[r2SCAN0] BaSrHfTiO6 [Pmmm]: computed bandgap = 4.9 eV
[r2SCAN] monoclinic Al2 Ga1 Li3 O6 (010) surface [C2/m], film 12.8 angstroms in thickness: computed bandgap = 4.2 eV
[PBE0@PBE] SnGeO4 [P-421m]: computed bandgap = 3.5 eV
[LDA] titanium disilicide (TiSi2), film, in (001) orientation,, ca. 9 Å thick, outermost titanium exchanged for tantalum: computed bandgap = 0.0 eV
[HSE06@PBE] zinc-blende AlAs [F-43m], (110) surface, 4.1 Å film: computed bandgap = 2.7 eV [expt.: bulk AlAs (cubic, F-43m): band gap = 2.16 eV (indirect)]
[PBE] trigonal Ga1 N3 Sc2 [P-3m1]: computed bandgap = 0.8 eV
[HSE06] 2H-elemental silicon: computed bandgap = 1.0 eV [expt.: band gap = 1.2 eV (4-layer polytype, optical transmission)]
[LDA] monoclinic ordered Si0.5Ge0.5 (001) surface [C2/c], hydrogen-terminated film, 4.8 Å thick: computed bandgap = 1.9 eV [expt.: Si0.5Ge0.5 (alloy, amorphous): optical gap = 1.43 eV (film, hydrogenated a-Si,Ge:H, about 50 at.% Ge, magnetron sputtered, Tauc plot)]
[PBE] cubic SrZrO3 [Pm-3m]: computed bandgap = 3.4 eV
[HSE06@PBE] beta-TaNO [P21/c]: computed bandgap = 3.3 eV [expt.: optical gap = 2.4 eV (at an unstated temperature, by diffuse reflectance)]
[r2SCAN] Al2NP [P3m1], (11-20) surface, 3.5 Å film: computed bandgap = 3.0 eV
[PBE] monoclinic Cd6 Hg1 Se2 Te8 Zn3 [C2] (remark: doubtful: it relaxed to a cell whose proportions differ from the given one's by over 8%): computed bandgap = 0.4 eV